According to DFT (PBEsol), B3C5U4 [Pmm2] (+2.4% axial strain in the [100] direction) has a volume of 11.4 Å³/atom. At the SevenNet-l3i5 (machine-learned potential) level, CuNi2Sn3 [R-3c] (at the lattice parameters of Sn3CuAg2) shows a shear modulus (Hill average) of 17.54 GPa, a Young's modulus (Hill average) of 42.68 GPa, an elastic constant C11 of 45.52 GPa, an elastic constant C12 of 15.60 GPa, an elastic constant C13 of 11.89 GPa and an elastic constant C33 of 56.64 GPa. At the r2SCAN+D3(BJ) level, C4H6N2Se4 [P-1] (at 1 gigapascals) shows a volume of 12.5 Å³/atom. At the r2SCAN meta-GGA level, AlCuTi2 [Pmmm] ((001) in-plane biaxial strain of +3%) shows a longest distance from Al to its first shell of neighbours of 2.956 Å and a strain normal to the (001) plane of -1.966 %. At the HSE06 hybrid DFT level, ordered Mg0.25Zn0.75Pd [P4/mmm] (remark: without LO-TO splitting) shows a top optical phonon of 286 cm-1. According to HSE06 hybrid DFT, Fe2Co2Cu5Au3 [Cm] (on the lattice of Fe2Co2Ni5Au3) has a calculated band gap of 0.00 eV. At the r2SCAN meta-GGA level, Al7Ba2CdIr2 [P2/m] shows a mean distance from the Cd site to its 2 nearest neighbours of 2.642 Å. According to WC, FMoTe2 [R-3m] (at the lattice parameters of CrTe2F) has a density of states within about 0.2 eV of the Fermi level of 0.774 states/eV per atom, a mean Fermi velocity of 3.291 10⁵ m/s, a spin polarisation near the Fermi level of -3.55 % and a largest spin moment on one atom of 1.020 μB. At the DFT-LDA level, C14 Co2Ta (+4.5% axial strain in the [11-20] direction) shows a density of states within about 0.4 eV of the Fermi level of 1.472 states/eV per atom. According to DFT (PBEsol), B2 OZn has a density of states within about 0.2 eV of the Fermi level of 0.255 states/eV per atom and a mean Fermi velocity of 1.481 10⁵ m/s. At the CHGNet 0.3.0 (machine-learned potential) level, AlB2Mn2 MAB phase (+2% axial strain in the [001] direction) shows an energy relative to the unstrained cell of 1.645 meV/atom and a uniaxial stress, positive in tension of 2.755 GPa. According to r2SCAN meta-GGA, Ag4CdSc5 [P4/mmm] has a bulk modulus of 85 GPa. At the DFT (PBEsol) level, B2Mn [P6/mmm] shows a density of states within about 0.4 eV of the Fermi level of 0.272 states/eV per atom, a largest spin moment on one atom of 2.172 μB, a magnetocrystalline anisotropy (positive for an easy axis) of -0.023 meV/atom, a magnetocrystalline anisotropy per volume (positive for an easy axis) of -0.500 MJ/m³ and an orbital moment of the most magnetic element of 0.007 μB. In the lab, it shows an ordered moment of 2.6 μB (for Mn, by neutron diffraction). According to BLYP, F6LiRbSn [P312] has a volume of 18.3 Å³/atom. At the DSH level, C20H8S2 [P21/c] shows a calculated smallest direct gap of 3.562 eV. At the HSE12 level, In2O2Te [I4/mmm] (at the lattice parameters of Bi2O2Te) shows a calculated band gap of 0.00 eV.